DFT results

Compound & Symmetry & Case & expt. & Functional & Result \\
\hline
Ni & Fm-3m & +1.5% biaxial strain in the (111) plane, other dimensions held & - & DFT-PBEsol & mean NN distance 2.460 Å; minimum first-shell coordination distance d$_{min}$ of Ni 2.460 Å; longest Ni bond length in the first coordination shell 2.484 Å \\
Al$_2$AsSb & R3m & - & - & PET-MAD-S 1.6 (machine-learned potential) & bulk modulus 58 GPa \\
TiTaVSi$_6$ & P2 & biaxial ε$_∥$ = -1%, (100) plane & - & DFT-PBEsol & mean density of states in a window of roughly ±0.2 eV centred on E$_F$ 0.290 states/eV per atom; elastic strain energy 4.206 meV per atom; mean in-plane stress (negative in compression) -4.845 GPa \\
LiH & Fm$\bar{3}$m & (111)-plane biaxial strain: -3%, cell clamped out of plane & - & DFT-PBE & elastic strain energy 5.322 meV per atom; mean in-plane stress (negative in compression) -3.770 GPa \\
ZrSnS$_4$ & I$\bar{4}$ & - & - & DFT-PBEsol & unit cell dimension a 5.609 Å; lattice parameter c 10.53 Å; ρ$_{calc}$ 3.392 g cm⁻³; mean NN distance 2.408 Å \\
CrMoO$_6$ & - & 2D form, under an in-plane biaxial strain of -1% & - & rSCAN & hole effective mass (harmonic mean over directions) 1.101 m_0 \\
ilmenite CdSnO$_3$ & R$\bar{3}$ & biaxial ε$_∥$ = -1.5%, (0001) plane & unstrained CdSnO3 (ilmenite, R-3): band gap = 3.07 eV & DFT-PBE & theoretical E$_g$^dir 1.357 eV \\
Mg$_2$Cd$_2$SeTe$_3$ & Fmm2 & - & - & PET-OMAD-S (machine-learned potential) & atomic volume 32.0 Å³ per atom \\
CdZnSeS & I212121 & - & Cd0.5Zn0.5S0.5Se0.5 (wurtzite, P63mc): band gap = 2.45 eV (film, 300 K, optical transmission) & rev-vdW-DF2+U & theoretical E$_g$^dir 1.071 eV \\
RuPdNi$_2$Ge$_4$ & Pm & biaxial ε$_∥$ = -1.5%, (001) plane & - & DFT (LDA) & mean density of states in a window of roughly ±0.2 eV centred on E$_F$ 0.301 states/eV per atom \\
HfZr$_3$Ti$_2$N$_6$ & Amm2 & biaxial ε$_∥$ = +3%, (001) plane & - & DFT-PBE & atomic volume 11.9 Å³ per atom \\
SnSi$_5$ & C2/m & - & - & PET-OMat-S (machine-learned potential) & atomic volume 22.6 Å³ per atom \\
ferroelectric orthorhombic HfO$_2$ & - & P = 9 GPa & HfO2 (phase not stated) at ambient pressure: smallest direct gap = 5.9 eV & DFT-r2SCAN & theoretical E$_g$^dir 5.225 eV \\
NbMoCo$_6$ & P$\bar{6}$m2 & under uniaxial strain of -3.6% in the [11$\bar{2}$0] direction, other dimensions fixed & - & DFT-PBE & spin polarisation near the Fermi level 11.69 %; elastic strain energy 22.66 meV per atom; uniaxial stress (tension positive) -17.48 GPa \\
InAlPAs & Pmm2 & biaxial ε$_∥$ = -0.75%, (001) plane & - & PW91 & theoretical VBM–CBM gap 0.91 eV \\
Mo$_2$SeS$_3$ & P3m1 & (0001)-plane biaxial strain: +1.6%, cell clamped out of plane & Mo2SeS3 (alloy, P63/mmc): optical gap = 1.79 eV (1 layer, photoluminescence) & DFT (LDA) & theoretical VBM–CBM gap 0.51 eV \\